Calculated properties

CsPbCO3F (P-6m2), +1% biaxial strain in the (0001) plane
functional: hybrid DFT (HSE06)
atomic volume: 18.6 A^3/atom
experiment: unstrained CsPbCO3F (P-6m2): volume = 18.35 Å³/atom (293 K, diffraction)

hexagonal CoNiP (P-62m), constrained to the RhNiP lattice
functional: hybrid DFT (HSE06)
net magnetization: 0.45 μ_B/atom